Computed values

When Cs$_{4}$H$_{4}$TeS$_{3}$ (#8) is calculated with DFT (r2SCAN) (remark: without LO-TO splitting), the highest Γ-point phonon frequency is 4271 cm-1.
We ran DFT (PBEsol) on CdRbSbBr₃Cl₃ (P1) (ε = +1.6% along [100], all other strain components zero) (remark: without LO-TO splitting) and found that its highest Γ-point phonon frequency is 222 cm-1.
When PdCu (C2/m) is calculated with DFT (PBEsol) (remark: without LO-TO splitting), the highest Γ-point phonon frequency is 250 cm-1.
When Pt$_{2}$Si (#71) (on the lattice of Cu2Si) is calculated with DFT (LDA) (remark: without LO-TO splitting), the highest Γ-point phonon frequency is 382 cm-1.
We ran DFT (PBEsol) on YZrTaO$_{6}$ (#102) (on the lattice of ScZrTaO6) (remark: without LO-TO splitting) and found that its highest Γ-point phonon frequency is 879 cm-1.
We ran hybrid DFT (HSE06) on CdZn2S3 (P3m1) (at 1.5 GPa) (remark: without LO-TO splitting) and found that its highest Γ-point phonon frequency is 347 cm-1.
We ran BEEF-vdW on MgPt2Al (P4/mmm) (remark: without LO-TO splitting) and found that its highest Γ-point phonon frequency is 318 cm-1.
When K$_{2}$RbSc$_{3}$S$_{6}$ (#8) is calculated with PET-MAD-S 1.6+D3(BJ) (machine-learned potential) (remark: without LO-TO splitting), the highest Γ-point phonon frequency is 345 cm-1.
We ran DFT (LDA) on RbAg$_{3}$Te$_{2}$ (#164) (remark: without LO-TO splitting) and found that its highest Γ-point phonon frequency is 242 cm-1.
When 2H-WSe$_{2}$ (+4.5% biaxial strain in the (0001) plane) is calculated with rVV10 (remark: without LO-TO splitting), the highest Γ-point phonon frequency is 273 cm-1. Experimentally, unstrained WSe2 (P63/mmc) has a highest zone-centre phonon of 310 cm⁻¹ (resonant Raman scattering).
When CsNaPdH$_{2}$ (#107) is calculated with r2SCAN+D3(BJ)-ATM (remark: without LO-TO splitting), the highest Γ-point phonon frequency is 1772 cm-1.
When Cs3TeF (Pm-3m) is calculated with DFT (PBEsol) (remark: without LO-TO splitting), the highest Γ-point phonon frequency is 162 cm-1.
When ordered Ga$_{0.4}$Al$_{0.2}$In$_{0.4}$Sb (#160) is calculated with DFT (PBEsol) (remark: without LO-TO splitting), the highest Γ-point phonon frequency is 311 cm-1.
We ran r2SCAN+rVV10 on hexagonal BN (-0.75% uniaxial strain along [1-100]) (remark: without LO-TO splitting) and found that its highest Γ-point phonon frequency is 1393 cm-1. In the lab, unstrained BN (hexagonal, P63/mmc) shows a highest zone-centre phonon of 1370 cm⁻¹ (Lorentz oscillator parameters from literature infrared data).
When Ir$_{2}$AuZn$_{3}$ (#65) is calculated with PET-OMAD-S (machine-learned potential) (remark: without LO-TO splitting), the highest Γ-point phonon frequency is 220 cm-1.
We ran N12 on NaNbF6 (Fm-3m) (remark: without LO-TO splitting) and found that its highest Γ-point phonon frequency is 689 cm-1.
When TaN (#189) is calculated with optB88-vdW (remark: without LO-TO splitting), the highest Γ-point phonon frequency is 680 cm-1.
We ran SevenNet-0 (machine-learned potential) on ReInAl$_{2}$ (#139) (remark: without LO-TO splitting) and found that its highest Γ-point phonon frequency is 260 cm-1.
When MoRu3Al2 (P4/mmm) is calculated with HSE12s (remark: without LO-TO splitting), the highest Γ-point phonon frequency is 400 cm-1.
We ran MACE-MPA-0 (machine-learned potential) on Cu$_{2}$GeSSe$_{2}$ (#36) (-1.2% biaxial strain in the (010) plane) (remark: without LO-TO splitting) and found that its highest Γ-point phonon frequency is 294 cm-1.
When Se (#4) is calculated with rVV10 (remark: without LO-TO splitting), the highest Γ-point phonon frequency is 231 cm-1. Experiment gives Se (trigonal, P3121) a highest zone-centre phonon of 233 cm⁻¹ (vibrational spectroscopy).
When Sn$_{2}$PbSi (#156) is calculated with DFT (PBEsol) (remark: without LO-TO splitting), the highest Γ-point phonon frequency is 405 cm-1.
When ordered In$_{0.5}$Al$_{0.5}$Te (#140) is calculated with PET-OMAD-S (machine-learned potential) (remark: without LO-TO splitting), the highest Γ-point phonon frequency is 325 cm-1.
When Be2Cd2HgS5 (R3m) is calculated with PET-OMat-S+D3(BJ) (machine-learned potential) (remark: without LO-TO splitting), the highest Γ-point phonon frequency is 636 cm-1.